First-principles data

When IrO<sub>4</sub>W (Cmmm) is calculated with DFT-PBEsol, the V/N is 11.0 Å^3/atom.
We ran PET-OMAD-S (machine-learned potential) on w-boron nitride and found that its V/N is 5.9 Å^3/atom. Experiment gives BN (F-43m) a volume of 5.91 Å³/atom (diffraction).
When Cd<sub>3</sub>Na<sub>2</sub>Se<sub>4</sub> (P-43m) is calculated with PET-OMAD-S (machine-learned potential), the V/N is 27.8 Å^3/atom.
We ran DFT-PBEsol on Al<sub>2</sub>As<sub>5</sub>Ga<sub>4</sub>P (P1) and found that its V/N is 22.3 Å^3/atom.
We ran DFT-PBEsol on cubic perovskite potassium bismuthate (Pm-3m) and found that its V/N is 14.9 Å^3/atom.
When monoclinic AlGaO<sub>3</sub> is calculated with DFT (LDA), the V/N is 9.6 Å^3/atom.
When NiAs-type nickel bismuthide (P6<sub>3</sub>/mmc) is calculated with DFT-PBE, the V/N is 20.2 Å^3/atom.
When Ga<sub>3</sub>O<sub>6</sub>Sc (Cm) is calculated with MACE-MPA-0 (machine-learned potential), the V/N is 10.9 Å^3/atom.
We ran DFT-r2SCAN on sodium zinc antimonide (P4/nmm) and found that its V/N is 24.2 Å^3/atom. In experiments on NaZnSb (P4/nmm), the volume is 24.61 Å³/atom (diffraction).
When Al<sub>4</sub>AsSb<sub>3</sub> (R3m) is calculated with DFT-PBEsol, the V/N is 27.5 Å^3/atom.
We ran Tersoff (force field) on Ge<sub>7</sub>Si (P-43m) and found that its V/N is 22.3 Å^3/atom.
We ran DFT-PBEsol on GaRhTh (P-62m) and found that its V/N is 19.7 Å^3/atom.